DFT results

antifluorite potassium chloroplatinate [Fm-3m, #225] by r2SCAN+rVV10 -> volume 25.0 Å3/atom; vs experimental value: volume = 25.14 Å³/atom (100 K, diffraction)